DFT results

TaSrNO$_{2}$ (space group Pmc2$_{1}$, orthorhombic) was studied in DFT (PBEsol), where its median ħω of optical transitions equals 5.580 eV.
Within DFT (r2SCAN), NbTa$_{4}$CrGe$_{6}$ (space group P2/m, monoclinic) is found to have a computed band gap of 0.0 eV.
Within r²SCAN+D4, C$_{5}$H$_{8}$NO$_{3}$PS (space group P2$_{1}$/c, monoclinic) (at p = 1.5 GPa) is found to have a computed band gap of 2.8 eV.
TaHf$_{2}$Te$_{6}$ (space group C2/m, monoclinic) was studied in rVV10, where its near-Fermi-level density of states (DOS, window half-width ≈ 0.2 eV) equals 0.474 states/eV per atom, its G$_{VRH}$ equals 14.78 GPa, its Hill-averaged Young's modulus equals 38.01 GPa and its Poisson's ratio ν$_{H}$ in the Hill approximation equals 0.286.
Within PET-OMat-S+D3(BJ) (machine-learned potential), 3R-MoSe2 (space group R3m) (-1% uniaxial strain along [0001]) is found to have a volume per atom of 20 Å³/atom.
Within DFT (r2SCAN), FeNaSb$_{2}$O$_{6}$ (space group R3, rhombohedral) (remark: not the ground state) is found to have a formation enthalpy of -1.6 eV/atom.
CH$_{3}$F$_{2}$NOS (space group P$\bar{1}$, triclinic) (+1% isotropic strain within the (100) plane) was studied in r²SCAN+D4, where its volume per atom equals 11 Å³/atom.
BiAu$_{2}$AgCa$_{4}$ (space group R$\bar{3}$m, rhombohedral) was studied in hybrid DFT (HSE06), where its volume per atom equals 27 Å³/atom.
AlB2-type CrB2 (space group P6/mmm) (-0.5% uniaxial strain along [0001]) was studied in DFT (LDA), where its net spin moment equals 0.0 μB/atom.
Within DFT (PBEsol), In4Al2PAs5 (space group P3m1) is found to have a computed band gap of 0.3 eV.
CoPd2 (space group C2/m) (spins alternating (010) planes) was studied in DFT (r2SCAN), where its volume per atom equals 14 Å³/atom.
Within PET-OMat-S (machine-learned potential), Hf$_{4}$O$_{5}$ (space group I4/m, tetragonal) is found to have a frequency of the lowest Γ-point optical mode (negative values denote imaginary frequencies) of 76.68 cm-1.
Within DFT (r2SCAN), SnTiBa$_{2}$S$_{6}$ (space group P4mm, tetragonal) is found to have a length of lattice vector a of 6.714 angstrom, a c-axis lattice parameter of 5.728 angstrom, a mass density of 4.075 g/cm³, a mean nearest-neighbour distance of 2.522 angstrom, a shortest Ti–neighbor distance in the first coordination shell of 2.195 angstrom and a distance from titanium to the furthest atom in its first coordination sphere of 2.425 angstrom.
Within SevenNet-0+D3(BJ) (machine-learned potential), ReNa$_{2}$F$_{6}$ (space group P$\bar{3}$m1, trigonal) is found to have a formation enthalpy of -2.3 eV/atom.
bixbyite-type iron(III) oxide was studied in PBEsol+SOC, where its near-Fermi-level density of states (DOS, window half-width ≈ 0.4 eV) equals 1.238 states/eV per atom, its largest on-site spin moment equals 3.625 μ_B and its maximum absolute m$_{orb}$ over all atomic sites equals 0.121 μ_B. Measurements on it find an ordered moment of 3.65 μB (for Fe, 10 K, neutron powder diffraction).
Ga$_{12}$W (space group Im$\bar{3}$, cubic) (same cell size and shape as WAl$_{12}$) was studied in DFT (r2SCAN), where its near-Fermi-level density of states (DOS, window half-width ≈ 0.4 eV) equals 0.286 states/eV per atom.
PtRuP (space group F$\bar{4}$3m, cubic) (+1% (110) biaxial strain, out-of-plane dimension fixed) was studied in rev-vdW-DF2, where its near-Fermi-level density of states (DOS, window half-width ≈ 0.2 eV) equals 0.361 states/eV per atom and its average v$_{F}$ equals 8.091 10⁵ m/s.
MoSnGe$_{2}$ (space group Pmc2$_{1}$, orthorhombic) was studied in mBEEF, where its near-Fermi-level density of states (DOS, window half-width ≈ 0.2 eV) equals 0.223 states/eV per atom.
La$_{4}$SbTe$_{3}$ (space group Cmmm, orthorhombic) (same cell size and shape as La$_{4}$AsTe$_{3}$) was studied in DFT (r2SCAN), where its mean nearest-neighbour distance equals 3.195 angstrom and its average Sb-site bond length (6 nearest neighbors) equals 3.177 angstrom.
Al$_{2}$Ni$_{3}$Y (space group Cmmm, orthorhombic) was studied in DFT (PBEsol), where its formation enthalpy equals -0.6 eV/atom.
Within BLYP, TaSbRh$_{6}$ (space group P4/mmm, tetragonal) (under uniaxial strain of -3.6% in the [110] direction) is found to have a near-Fermi-level density of states (DOS, window half-width ≈ 0.2 eV) of 0.640 states/eV per atom.
Within TASK, lead carbonate (space group Pmmn, orthorhombic) (remark: doubtful) is found to have a hole conductivity effective mass (directional harmonic mean) of 2.980 m0.
TaCu$_{2}$LiSeS$_{3}$ (space group C2, monoclinic) was studied in DFT (r2SCAN), where its formation enthalpy equals -0.9 eV/atom.
Within OFR2, Ir$_{4}$Fe$_{3}$Si (space group I4/mmm, tetragonal) is found to have a net spin moment of 0.0 μB/atom.
Within BEEF-vdW, ZrFe$_{2}$Cu$_{6}$S$_{8}$ (space group P$\bar{4}$m2, tetragonal) (remark: not the ground state) is found to have an electron spin polarization in an energy window around E$_{F}$ of 30.97 % and a largest on-site spin moment of 2.799 μ_B.
zinc metasilicate (space group R32, rhombohedral) was studied in rigid-ion Morse (force field), where its volume per atom equals 9 Å³/atom. Experiment gives ZnSiO3 (C2/c) a volume of 11.05 Å³/atom (diffraction).
Within rVV10, NiPtFe$_{2}$N (space group P4/mmm, tetragonal) is found to have a frequency of the lowest Γ-point optical mode (negative values denote imaginary frequencies) of 121.0 cm-1.
Within PET-OMat-S+D3(BJ) (machine-learned potential), CdLaGeI (space group R$\bar{3}$m, rhombohedral) is found to have a volume per atom of 31 Å³/atom.
Within MACE-MPA-0 (machine-learned potential), PbCo$_{5}$Ge (space group P4/mmm, tetragonal) is found to have a frequency of the lowest Γ-point optical mode (negative values denote imaginary frequencies) of 34.79 cm-1.
Mn$_{8}$C (space group Fm$\bar{3}$m, cubic) was studied in PBEsol+DMFT, where its largest local d moment surviving at long times in the paramagnet equals 1.255 μ_B, its highest instantaneous on-site magnetic moment of the d electrons equals 2.459 μ_B and its quasiparticle mass enhancement 1/Z equals 1.910.
La$_{4}$GeAsSe$_{2}$ (space group Imma, orthorhombic) (Imma chemical order, 62% hetero-pairs) was studied in MS-PBEl, where its near-Fermi-level density of states (DOS, window half-width ≈ 0.4 eV) equals 0.310 states/eV per atom.
Within DFT (PBEsol), diiron silicide (space group P$\bar{3}$m1, trigonal) (+1% isotropic strain within the (0001) plane) is found to have a volume per atom of 11 Å³/atom.